Computed values

cubic gold(I) fluoride (AuF) (space group No. 225) | r²SCAN | volume per atom: 15.4 Å³/atom
PbZn4Se5 (space group I4/mmm), at 1.5 GPa | MACE-MPA-0 (machine-learned potential) | volume per atom: 21.3 Å³/atom
rhombohedral ordered Ga0.5Al0.5As0.5Sb0.5 (space group No. 160), biaxial ε∥ = +2.4%, (0001) plane | GGA-PBEsol | volume per atom: 26.9 Å³/atom
rock-salt zirconium monoxide (space group No. 225) | GGA-PBEsol | volume per atom: 11.7 Å³/atom [experimental value: volume = 12.33 Å³/atom (diffraction)]